DFT results

We ran DFT (r2SCAN) on VW7 (#123) and found that its cell volume per atom is 16 A^3/atom.
When α-tin (#227) (-1% axial strain in the [110] direction) is calculated with GFN1-xTB (tight binding), the cell volume per atom is 34 A^3/atom. Experimentally, unstrained Sn (Fd-3m) has a volume of 34.19 Å³/atom (diffraction).
When Ni2Ta4S7O5 (Amm2) is calculated with MACE-MPA-0 (machine-learned potential), the cell volume per atom is 20 A^3/atom.
When W3In (Pm-3n) is calculated with HSE12s, the cell volume per atom is 16 A^3/atom.